crystal & symmetry & case & method & volume [Å³ per atom] & experiment \\
\hline
CaTlSbBr2Cl4 & C2, No. 5 & +1.5% uniaxial strain parallel to [001] & GGA-PBEsol & 33.3 & - \\
ZrTiSe4 & P2/m, No. 10 & under biaxial strain of -3% in the (100) plane & vdW-DF2 & 25.8 & unstrained ZrTiSe4 (P2/m): volume = 23.13 Å³/atom (diffraction) \\
AgErS2 & R-3m, No. 166 & - & HSE & 21.3 & - \\
Ca2SSe & P4/mmm, No. 123 & under biaxial strain of +1.5% in the (001) plane & PET-OMat-S+D3(BJ) (machine-learned potential) & 24.5 & - \\
LaYS2 & R-3m, No. 166 & - & HSE & 22.9 & - \\
SrCdCu4O6 & Pmm2 & +2.4% biaxial strain in the (001) plane & HSE & 13.0 & - \\
TiTaGaC & P-3m1, No. 164 & under biaxial strain of -1.5% in the (0001) plane & GGA-PBEsol & 13.4 & - \\
Hg4SSe2Te & I-42m, No. 121 & - & N12 & 29.9 & - \\